Mg2ScNbO6 (R3)
functional: r²SCAN
average volume per atom: 11.0 A^3/atom

PbSe2 (I4/mcm)
functional: GFN1-xTB (tight binding)
average volume per atom: 23.3 A^3/atom

manganese disilicide (P6₄22, hexagonal)
functional: HSE
remark: doubtful: the run may have ended in a false, metastable or unconverged electronic or spin state
average volume per atom: 11.4 A^3/atom

tellurium (Pm3̄m, cubic), at a pressure of 3 GPa
functional: MS-PBEl
average volume per atom: 30.2 A^3/atom
observed: Te (P3221) at ambient pressure: volume = 33.77 Å³/atom (diffraction)

Au₃SF₂ (Immm, orthorhombic), uniaxial strain ε = +2.4% along [100]
functional: r2SCAN+D3(BJ)-ATM
average volume per atom: 16.8 A^3/atom

Sn₅C₄Ge (I4̄, tetragonal)
functional: r²SCAN
average volume per atom: 18.1 A^3/atom

Mn₂Pb₃Se₂Te₃ (R3m, rhombohedral)
functional: r²SCAN
remark: not the ground state
average volume per atom: 28.6 A^3/atom

BaCaNi₂Si₂ (P4mm, tetragonal)
functional: PET-OMat-S (machine-learned potential)
average volume per atom: 22.4 A^3/atom

Ba4GeP (P4/mmm)
functional: GGA-PBEsol
average volume per atom: 38.2 A^3/atom

CsNbI₆ (R3̄m, rhombohedral)
functional: r2SCAN+D3(BJ)
average volume per atom: 47.9 A^3/atom

AgSb (P2₁/m, monoclinic)
functional: MS-PBEl
average volume per atom: 21.9 A^3/atom

MgScNO (P4/mmm, tetragonal), at a pressure of 12 GPa
functional: PET-OMat-S+D3(BJ) (machine-learned potential)
average volume per atom: 9.9 A^3/atom

Al₂NP (R3m, rhombohedral), at a pressure of 10 GPa
functional: r2SCAN0
average volume per atom: 13.8 A^3/atom

LaTi2PdRh (I4mm)
functional: vdW-DF-cx
average volume per atom: 19.9 A^3/atom

Cd₂HgZnSe₄ (Cm, monoclinic), +0.8% (001) biaxial strain
functional: HSE
average volume per atom: 27.7 A^3/atom

AlGa (P6̄m2, hexagonal)
functional: r²SCAN
average volume per atom: 16.6 A^3/atom